Calculated properties

Q: What does MACE-MPA-0 (machine-learned potential) give for Y$_2$GeSiO$_7$ (No. 8)?
A: The enthalpy of formation is -3.08 eV/atom.

Task: estimate the PBEsol result for an atomically thin sheet of MoSnS$_2$Se$_2$ (cell parameters taken from ZrSnS$_2$Se$_2$).
Answer: calculated electronic band gap 0.00 eV

Task: estimate the SCAN result for PtNiGeSi (No. 6) ((001) biaxial strain, ε = +2.4%).
Answer: calculated electronic band gap 0.00 eV

Q: What does PBEsol give for PbSn (No. 22)?
A: The DOS near E$_F$ (about ±0.2 eV) is 0.542 states/eV per atom.

Task: estimate the PW91 result for AgSiF6 (P-1).
Answer: DOS near E$_F$ (about ±0.2 eV) 0.673 states/eV per atom

Q: What does PBEsol give for zinc-blende CdS (F-43m) (+1.5% biaxial strain in the (111) plane, other dimensions held)?
A: The average nearest-neighbor distance is 2.546 angstrom, the minimum first-shell coordination distance d$_{min}$ of S is 2.546 angstrom and the maximum first-shell bond length around sulfur is 2.553 angstrom.

Task: estimate the PET-OMAD-S (machine-learned potential) result for Te (No. 221).
Answer: atomic volume 31.1 A^3/atom
Experimentally, Te (P3121) has a volume of 33.94 Å³/atom (diffraction).

Q: What does rigid-ion Morse (force field) give for Mg$_6$ZnO$_7$ (No. 166) (uniaxial [0001] strain of +1.6%)?
A: The E(ε) − E(0) is 2.018 meV per atom and the uniaxial normal stress (compression negative) is 4.314 GPa.

Task: estimate the r2SCAN result for Pt$_4$B$_3$ (No. 15).
Answer: calculated electronic band gap 0.00 eV

Task: estimate the GW (G₀W₀@PBEsol) result for Al$_3$GaP$_4$ (No. 215) ((111) biaxial strain, ε = -1.6%).
Answer: calculated smallest valence-to-conduction band gap at the same k-point 2.058 eV

Task: estimate the r2SCAN result for Zn$_3$InAlO$_6$ (No. 160) ((0001) biaxial strain, ε = -1%).
Answer: strain along the (0001) plane normal 0.829 %

Task: estimate the PBE+SOC result for an atomically thin sheet of CuO.
Answer: DOS near E$_F$ (about ±0.4 eV) 0.449 states/eV per atom

Task: estimate the PBEsol result for vacancy-ordered double perovskite Cs$_2$TeCl$_6$ ((001) biaxial strain, ε = -1%).
Answer: effective mass of electrons 0.60 m_e

Task: estimate the PBE result for Ti4CrN5 (R-3m) (at 6 GPa).
Answer: atomic volume 9.2 A^3/atom

Q: What does PET-MAD-S 1.6 (machine-learned potential) give for CsPbSnF5 (Fmmm)?
A: The atomic volume is 20.7 A^3/atom.

Task: estimate the LAK result for TiNbN$_2$ (No. 10).
Answer: DOS near E$_F$ (about ±0.4 eV) 0.415 states/eV per atom

Q: What does r2SCAN give for cubic CaTiO3 (Pm-3m)?
A: The calculated smallest valence-to-conduction band gap at the same k-point is 2.814 eV.
Measurements on CaTiO3 (orthorhombic perovskite, Pnma) find a smallest direct gap of 3.5 eV (Gamma-Gamma, approximate).

Task: estimate the PBE result for HfMn$_4$Al$_8$ (No. 139) (+1.5% shear deformation between [110] and [001]).
Answer: DOS near E$_F$ (about ±0.4 eV) 0.666 states/eV per atom, E(ε) − E(0) 0.805 meV per atom and τ$_{shear}$ 1.216 GPa

Q: What does PBE give for MgCdCu$_2$O$_4$ (No. 6) (+1.2% shear deformation between [010] and [100])?
A: The DOS near E$_F$ (about ±0.2 eV) is 0.601 states/eV per atom, the spin polarization near the Fermi level is -18.51 % and the largest local spin magnetic moment μ$_{spin}$ is 0.509 Bohr magnetons.

Task: estimate the MACE-MPA-0 (machine-learned potential) result for HfNb$_5$N$_6$ (No. 162) (remark: without LO-TO splitting).
Answer: maximum zone-center phonon frequency (no LO-TO splitting) 518 cm-1

Task: estimate the PET-OMat-S (machine-learned potential) result for S (No. 221) (uniaxial [111] strain of +1.5%).
Answer: E(ε) − E(0) 0.637 meV per atom and uniaxial normal stress (compression negative) 0.814 GPa

Task: estimate the PET-MAD-S 1.6 (machine-learned potential) result for Ta$_2$W$_3$CN$_4$ (No. 139) (remark: without LO-TO splitting).
Answer: maximum zone-center phonon frequency (no LO-TO splitting) 668 cm-1

Q: What does MS2 give for RuMn$_3$O$_8$ (No. 6) (remark: not the ground state)?
A: The magnetization M is 0.75 μB/atom.

Q: What does r2SCAN give for GeZrN$_2$ (No. 187) (remark: doubtful)?
A: The DOS near E$_F$ (about ±0.2 eV) is 0.192 states/eV per atom.